Crystal & Symmetry & Case & Functional & Remark & Result & observed \\
\hline
pyrite-type tin(IV) oxide & - & - & r2SCAN & - & computed smallest direct gap 1.681 eV & SnO2 (P42/mnm): band gap 3.6 eV (bulk) \\
hexagonal Ir3 Rh3 V2 & P-6m2, hexagonal & - & LDA & - & density of states within about 0.2 eV of the Fermi level 0.515 states/eV per atom & - \\
rhombohedral Al1 Ga3 P1 Sb3 & R3m, rhombohedral & - & optB88-vdW & - & bulk modulus 50 GPa & - \\
hexagonal Ge1 N2 Ni1 & P63/mmc, hexagonal & - & PBEsol & - & volume 10 Å³ per atom & - \\
Cd2Hg2ZnSe5 & R3m & - & PBEsol & - & volume 27 Å³ per atom & - \\
orthorhombic C1 Ir1 N1 Pt1 Sr2 & F222, orthorhombic & - & HSE06 & - & energy of formation -0.5 eV per atom & - \\
Ca3WO6 & P21/c & +1.2% biaxial strain in the (100) plane & r2SCAN & - & volume 13 Å³ per atom & unstrained Ca3WO6 (P21/c): volume 12.91 Å³/atom (diffraction) \\
rhombohedral KN3 (potassium azide) & R-3m, rhombohedral & - & PET-OMat-S+D3(BJ) (machine-learned potential) & - & volume 20 Å³ per atom & KN3 (I4/mcm): volume 16.62 Å³/atom (diffraction) \\
tetragonal Cu1 La2 Pd1 & P4/mmm, tetragonal & - & MACE-MPA-0 (machine-learned potential) & - & elastic constant C44 13.31 GPa; Poisson's ratio (Hill average) 0.365; longitudinal speed of sound in a polycrystal 3.130 km/s; transverse speed of sound in a polycrystal 1.442 km/s; elastic Debye temperature 166.0 K & - \\
hexagonal As1 Ba1 & P-6m2, hexagonal & using the BaSb cell parameters & SG4 & - & lowest optical phonon at the zone centre (negative if imaginary) 54.07 cm⁻¹ & - \\
orthorhombic Ag1 Li1 Nb2 Pd2 & Amm2, orthorhombic & - & PBEsol & - & density of states within about 0.2 eV of the Fermi level 0.745 states/eV per atom & - \\
beta-cristobalite silicon(IV) oxide & I-42d, tetragonal & +3% axial strain in the [100] direction & HSE06 & - & computed smallest direct gap 7.413 eV & unstrained SiO2 (P42/mnm): optical gap 8.75 eV (single crystal, 290 K, optical absorption threshold) \\
Ni3In & P63/mmc & +4.5% biaxial strain in the (11-20) plane & WC & - & computed band gap 0.0 eV & unstrained Ni3In (P63/mmc): band gap 0 eV (a metal, no gap) \\
ScAu2Zn & Fm-3m & - & r2SCAN & - & volume 17 Å³ per atom & - \\
hexagonal Hf2 Sn1 & P63/mmc, hexagonal & - & HSE06 & - & volume 21 Å³ per atom & - \\
monoclinic B2 Br5 Cl1 & Pm, monoclinic & - & PET-MAD-S 1.6+D3(BJ) (machine-learned potential) & - & energy of formation -0.9 eV per atom & - \\
La2YSn & P4/mmm & - & PBEsol & - & bulk modulus 50 GPa & - \\
monoclinic Pb1 S3 Se1 Sn2 Zn1 & Cm, monoclinic & - & r2SCAN & doubtful & static permittivity 26 & - \\
monoclinic Ag1 Au1 Te4 & P2/c, monoclinic & - & PET-OMAD-S (machine-learned potential) & - & energy of formation 0.0 eV per atom & - \\
tetragonal Be2 Cd1 Te4 Zn1 & I-4, tetragonal & - & PBEsol & - & long-wavelength refractive index (mean over directions) 2.883; birefringence (extraordinary less ordinary index) -0.071 & - \\
In4Al2NAs5 & Pm & - & PBEsol & without LO-TO splitting & top optical phonon 480 cm⁻¹ & - \\
orthorhombic Al1 Bi2 Ga3 P2 & Amm2, orthorhombic & - & PET-OMat-S (machine-learned potential) & without LO-TO splitting & top optical phonon 369 cm⁻¹ & - \\
monoclinic O8 Pb2 Ti3 & C2/m, monoclinic & - & LDA & - & computed band gap 1.4 eV & - \\
monoclinic Al2 Ga1 Pt3 Y6 & C2, monoclinic & - & optB86b-vdW & - & density of states within about 0.4 eV of the Fermi level 0.846 states/eV per atom & - \\
zinc-blende SnGe & - & - & GFN1-xTB (tight binding) & - & volume 28 Å³ per atom & - \\
hexagonal PuCl3 (plutonium(III) chloride) & P63/m, hexagonal & (0001) plane strained biaxially by +4.5% & PBEsol & doubtful & density of states within about 0.2 eV of the Fermi level 2.409 states/eV per atom; spin polarisation near the Fermi level 100 % & - \\
monoclinic Ba3 Mo1 O6 & C2/m, monoclinic & (001) plane strained biaxially by -0.75% & r2SCAN & - & volume 17 Å³ per atom & - \\
Ag3VTe4 & P-43m & - & HSE06 & - & energy of formation -0.3 eV per atom & - \\
tetragonal Al1 Cu1 Hg2 Se4 & I-4, tetragonal & - & PBEsol & - & energy of formation -0.4 eV per atom & - \\
rhombohedral Ru3 Sb2 Ti2 & R3m, rhombohedral & - & r2SCAN+SOC & - & volume 17 Å³ per atom & - \\
monoclinic C4 Hf2 Nb1 Ta1 & P2/m, monoclinic & using the Ti2TaNbC4 cell parameters & r2SCAN+SOC & - & computed band gap 0.0 eV & - \\
orthorhombic Ca1 Cd1 Cu4 O6 & Pmm2, orthorhombic & (100) plane strained biaxially by +3% & HSE12s & - & density of states within about 0.4 eV of the Fermi level 0.214 states/eV per atom; energy relative to the unstrained cell 7.849 meV/atom; mean in-plane stress, positive in tension 3.399 GPa & - \\